First-principles data

We ran PBEsol on Co1 Ge1 Ni1 Si1 [No. 25] and found that its longest center-to-vertex distance in the Ni coordination polyhedron is 2.379 Å.
When Ge1 N4 Si2 [No. 160] (P = 8 GPa) is calculated with PBEsol, the theoretical band-gap energy is 2.60 eV.
When Ba2 O6 Ti1 Zr1 [No. 25] is calculated with LDA (remark: doubtful: it includes the strain energy of another functional's geometry), the E$_{f}$ is -3.57 eV per atom.
We ran rigid-ion Morse (force field) on Ba1 O6 Sr2 Zn3 [No. 5] and found that its lowest optical-branch frequency at the BZ center (negative for an imaginary mode) is 73.95 cm⁻¹.
We ran r²SCAN on C1 O4 Si1 [No. 187] (remark: doubtful) and found that its direction-averaged hole mass m$_{h}$ (harmonic mean) is 1.897 m0.
We ran PBE+D3(BJ) on tetragonal BiOCl [P4/nmm] (+2% uniaxial strain along [001]) and found that its lowest optical-branch frequency at the BZ center (negative for an imaginary mode) is 69.24 cm⁻¹, its average electronic part of the relative permittivity is 6.033, its directionally averaged long-wavelength refractive index is 2.456 and its birefringence (n$_{e}$ − n$_{o}$) is -0.310. Experimentally, unstrained BiOCl (bismoclite, P4/nmm) has a size of the birefringence of 0.03 (at 589 nm). Experimentally, unstrained BiOCl (tetragonal, E0_1 type, P4/nmm) has a refractive index of 2.15 (at 589 nm).
We ran PET-OMat-S (machine-learned potential) on Ga1 N5 Y4 [No. 160] and found that its elastic stiffness c44 is 22.36 GPa.
When greenockite (CdS) is calculated with WC (remark: without LO-TO splitting), the top zone-centre optical mode is 310 cm⁻¹. Experiment gives CdS (F-43m) a highest zone-centre phonon of 246 cm⁻¹ (film, 4.1 nm, 100 K, in situ resonant Raman).
When Al1 As2 Ga1 [No. 156] (biaxial ε$_{∥}$ = +3%, (0001) plane) is calculated with HSE06@PBE, the theoretical band-gap energy is 1.02 eV.
When Pd1 Pt1 Si1 [No. 216] (uniaxial ε_[001] = +3%, ε$_{⊥}$ = 0) is calculated with PBE (remark: doubtful: differences from other cells or methods may come from unequal k-meshes, smearings or other settings), the lowest optical-branch frequency at the BZ center (negative for an imaginary mode) is 144.4 cm⁻¹.
We ran PBEsol on La1 Lu1 O3 [No. 11] (remark: doubtful) and found that its direction-averaged hole mass m$_{h}$ (harmonic mean) is 5.385 m0.
When Ag2HgSnSe4 [I-42m] is calculated with MACE-MPA-0 (machine-learned potential), the E$_{f}$ is -0.26 eV per atom.